## scandium monotelluride (ScTe) (space group P63mc, no. 186)
GGA-PBEsol results
crystallographic density Dx: 4.525 g/cm³
average nearest-neighbor distance ⟨dNN⟩: 2.799 Å
unit-cell parameter a: 4.141 Å
cell length c: 8.529 Å
minimum nearest-neighbour distance for Sc: 2.799 Å
lab value: ScTe (hexagonal, P63/mmc): density = 5.65 g/cm³ (298 K)

## mercury(I) sulfate (Hg2SO4) (space group P2/c, no. 13), -3% biaxial strain in the (001) plane, other dimensions held
PET-OMat-S+D3(BJ) (machine-learned potential) results
strain energy: 10.42 meV atom⁻¹
average in-plane stress (tensile positive): -3.329 GPa

## Fe2CoNi (space group Cmmm, no. 65)
GGA-PBEsol results
remark: doubtful
DOS near EF (about ±0.2 eV): 0.865 states/eV per atom
degree of spin polarisation around EF: -51.38 %

## ordered Mg0.75Cd0.25GeO2 (space group Pm, no. 6)
GGA-PBE results
me*: 0.72 m0

## ordered NiGe0.5Si0.5 (space group P21/m, no. 11), -1.2% uniaxial strain along [100]
GGA-PBEsol results
remark: doubtful
strain energy: 1.067 meV atom⁻¹

## hafnium germanate (HfGeO4) (space group P-4m2, no. 115)
MACE-MPA-0 (machine-learned potential) results
wavenumber of the lowest-lying optical phonon at the Brillouin zone centre (negative if imaginary): 37.00 cm^-1

## GaAlNP (space group R3m, no. 160)
PET-MAD-S 1.6 (machine-learned potential) results
K0: 110 GPa

## PbZnSSe (space group P3m1)
GGA-PBE results
mh* (harmonic average over directions): 0.815 m0

## ordered Ga0.5Al0.5N (space group Pmc21, no. 26)
GGA-PBE results
mh* (harmonic average over directions): 0.593 m0

## LuFe4B3O10 (space group Cm, no. 8)
PBE+U results
unit-cell parameter a: 7.653 Å
b lattice parameter: 15.26 Å
cell length c: 3.348 Å
β angle of the conventional unit cell: 100.8 deg

## B1 holmium arsenide, +1.5% biaxial strain in the (110) plane
revTPSS results
remark: not the ground state
net spin moment: 1.97 μB per atom

## Ni2Cu3 (space group C2/m, no. 12), -3% uniaxial strain along [100]
optB88-vdW results
calculated electronic band gap: 0.00 eV

## In2GaSeS3 (space group P3m1, no. 156), at 4.5 GPa
PBE+D3(BJ) results
DOS near EF (about ±0.2 eV): 0.448 states/eV per atom

## ZrTi2N2O (space group I4mm, no. 107), +1% biaxial strain in the (100) plane
GGA-PBE results
DOS near EF (about ±0.2 eV): 0.528 states/eV per atom

## perovskite potassium trifluorozincate, +2% uniaxial strain along [001], other dimensions held
PET-OMat-S (machine-learned potential) results
strain energy: 1.880 meV atom⁻¹
axial stress under uniaxial loading (tensile positive): 2.080 GPa

## hafnium ditelluride (HfTe2) (space group P63/mmc, no. 194)
r2SCAN+D3(BJ) results
crystallographic density Dx: 7.761 g/cm³
average nearest-neighbor distance ⟨dNN⟩: 2.896 Å
unit-cell parameter a: 3.894 Å
cell length c: 14.13 Å
minimum nearest-neighbour distance for Hf: 2.896 Å

## NaTl3Li4S4 (space group P-43m, no. 215)
HSE results
calculated minimum direct band gap: 2.017 eV

## ordered CdHf0.5Zr0.5O3 (space group Fm-3m, no. 225)
GGA-PBE results
remark: doubtful
DOS near EF (about ±0.2 eV): 0.067 states/eV per atom

## Cu2NF (space group P-4m2, no. 115), at 10 GPa
r²SCAN results
dilatation ΔV/V: -7.423 %

## In2GaAlSbAs3 (space group Pmm2), -2% uniaxial strain along [010]
GGA-PBEsol results
longest Sb–neighbour distance in the first coordination sphere: 2.753 Å
average lateral strain: 0.534 %

## BiTeCl (space group P63mc), -1% biaxial strain in the (0001) plane
PBE+D3(BJ) results
unit-cell parameter a: 4.202 Å
cell length c: 12.59 Å
crystallographic density Dx: 6.417 g/cm³
average nearest-neighbor distance ⟨dNN⟩: 2.985 Å
d_min(Bi–first shell): 2.972 Å
longest Bi–neighbour distance in the first coordination sphere: 3.011 Å
lab value: BiTeCl (hexagonal layered low-pressure phase, P63mc): a = 4.245, c = 12.399 Å (single crystal, single-crystal XRD)

## Sn2GeC5 (space group Pmm2, no. 25)
GGA-PBE results
DOS near EF (about ±0.2 eV): 0.231 states/eV per atom

## orthorhombic dicalcium silicide, -2% uniaxial strain along [010]
r²SCAN results
remark: without LO-TO splitting
highest Γ-point phonon frequency: 273 cm^-1

## alpha-cristobalite SiO2 (space group P41212)
GGA-PBEsol results
ΔEf: -2.86 eV per atom
lab value: formation enthalpy = -907.8 kJ/mol, or -3.136 eV/atom (alpha cristobalite, 298 K)

## ordered MoSSe0.25Te0.75 (space group Pm, no. 6), -0.5% biaxial strain in the (001) plane
r2SCAN+D3(BJ) results
remark: doubtful
me*: 0.71 m0

## Mg2AsCl (space group R3m, no. 160), +3% biaxial strain in the (0001) plane
PET-OMat-S+D3(BJ) (machine-learned potential) results
strain energy: 12.92 meV atom⁻¹
average in-plane stress (tensile positive): 2.645 GPa

## SrTi2GeO6 (space group P4/mmm, no. 123), at 6 GPa
PET-OMat-S (machine-learned potential) results
cell volume per atom: 11.6 Å³ per atom

## Li7Mg (space group P-6m2, no. 187), +1.6% biaxial strain in the (0001) plane
MEAM (force field) results
cell volume per atom: 21.1 Å³ per atom

## LaScB2O6 (space group R-3, no. 148), +1.5% uniaxial strain along [11-20]
vdW-DF-C09 results
cell volume per atom: 11.7 Å³ per atom

## InSbTe3, 2D sheet, -3% biaxial strain in its plane
PET-MAD-S 1.6 (machine-learned potential) results
strain energy: 14.97 meV atom⁻¹
mean in-plane 2D stress (positive = tensile): -2.659 N/m

## ordered MnSe0.5Te0.5 (space group P-6m2, no. 187), +1% biaxial strain in the (11-20) plane
revPBE results
calculated electronic band gap: 0.00 eV
lab value: MnSe0.5Te0.5 (alloy, P63mc): band gap = 2.7 eV (film, UV-visible optical transmission)

## NbMo3S8 (space group Pmm2, no. 25)
PBE+D3(BJ) results
remark: doubtful
DOS near EF (about ±0.4 eV): 0.241 states/eV per atom